Simulation summary

At the PBE0@PBE level, AlGaO₃ (Cm) (pressure: 3 GPa) shows a computed energy gap of 5.94 eV. Measurements on AlGaO3 (alloy, R-3c) find a band gap of 6.45 eV (film, XPS energy-loss onset).
According to LDA, MgZnSe2 (P3m1) has an average electron effective mass of 0.13 m_e.
According to PBE+D3(BJ), Sb4S3Te3 (C2/m) (+1% biaxial strain in the (001) plane) has a unit cell dimension a of 20.34 Å, a b-axis lattice constant of 4.113 Å, a c lattice constant of 6.858 Å, a crystal density of 5.613 g cm⁻³, a mean nearest-neighbor separation of 2.770 Å and a minimum first-shell distance around Sb of 2.590 Å.
According to PBE, CoAuSn8 (C222) has an average volume per atom of 24.9 Å^3/atom.
According to PBE+D3, ordered In₀.₂₅Ga₀.₇₅S (P3m1) (remark: doubtful: it includes the strain energy of another functional's geometry) has a formation enthalpy of -0.71 eV/atom.
According to revPBE, SiSn (R-3m) has a density of states N(E) averaged over approximately E_F ± 0.2 eV of 0.218 states/eV per atom.
At the PBE level, rocksalt NaBr (pressure: 6 GPa) shows a m_h* (harmonic average over directions) of 0.829 m_e.
At the optB88-vdW level, SnO (Cmce) shows an average electron effective mass of 0.31 m_e.
According to rVV10, FeTiTe₄ (P2/m) (under biaxial strain of -2% in the (100) plane) has a density of states N(E) averaged over approximately E_F ± 0.4 eV of 0.760 states/eV per atom, a largest atomic spin magnetic moment of 1.530 Bohr magnetons, a strain energy of 4.906 meV/atom and a mean biaxial stress (tension positive) of -1.360 GPa.
According to PBE, tetragonal Fe₂BaAs₂ (under biaxial strain of -1% in the (001) plane) (remark: doubtful) has an ε_zz (z normal to the (001) plane) of 1.302 %.
According to PBEsol, SnTi₂Li₄SiO₁₀ (P-4m2) has a crystal density of 3.623 g cm⁻³, a mean nearest-neighbor separation of 1.824 Å, a unit cell dimension a of 6.641 Å, a c lattice constant of 4.472 Å and an avg. NN distance at the Sn site (4 neighbors) of 1.943 Å.
At the HSE06+D3(BJ) level, ZnHgSSe (P3m1) shows a computed minimum direct band gap of 0.838 eV.
At the PBEsol level, BaTiNi2Sb2 (R3m) (-2% uniaxial strain along [0001]) shows an avg. transverse strain ε_T of 0.524 %.
According to PBE, Co₂Sc₅C₇ (Cmmm) has a computed band gap on the k-point mesh, which may exceed the true gap (0 if below 0.1 eV) of 0.00 eV.
According to PBE, vacancy-ordered double perovskite PdCs₂Cl₆ has a unit cell dimension a of 10.55 Å, a crystal density of 3.312 g cm⁻³ and a mean nearest-neighbor separation of 2.658 Å. As measured, it has a = 10.16 Å (K2PtCl6 type).
According to PBE, Ta2TiNbO8 (Imm2) has a formation enthalpy of -2.72 eV/atom.
According to PBE, an isolated sheet of NbS₂ (remark: without LO-TO splitting) has a highest Γ-point phonon frequency of 377 cm^-1.
According to PBE, CrNiAs (P-62m) has an average volume per atom of 13.5 Å^3/atom. Experiment gives CrNiAs (P-62m) a volume of 13.09 Å³/atom (diffraction).
At the PET-OMat-S (machine-learned potential) level, AgFeO2 (Cmcm) (+1% uniaxial strain along [100]) shows an average volume per atom of 12.9 Å^3/atom. Experiment gives unstrained AgFeO2 (R-3m) a volume of 12.39 Å³/atom (diffraction).
At the PBE level, rocksalt LaP (Fm-3m) (under biaxial strain of +2.4% in the (001) plane) shows a strain energy of 16.48 meV/atom and a mean biaxial stress (tension positive) of 3.736 GPa.
According to PBEsol, an isolated sheet of InBiSb₄Te₉ (biaxially strained in plane by +0.8%) has an average electron effective mass of 0.52 m_e.
At the PBEsol level, Ru₂W₃Si₁₀ (C2/m) shows an average volume per atom of 13.2 Å^3/atom.
According to PET-OMAD-S (machine-learned potential), WZ InAs (-4.5% equibiaxial strain in (0001), other strain components zero) has a strain energy of 50.82 meV/atom and a mean biaxial stress (tension positive) of -7.111 GPa.
At the PBE level, PbAs2Sb2O9 (I4/mmm) (at 2.5 GPa) shows a unit cell dimension a of 4.088 Å, a c lattice constant of 25.14 Å, a crystal density of 5.885 g cm⁻³, a mean nearest-neighbor separation of 2.009 Å, a minimum first-shell distance around O of 1.726 Å and a longest O–neighbour distance in the first coordination sphere of 2.108 Å.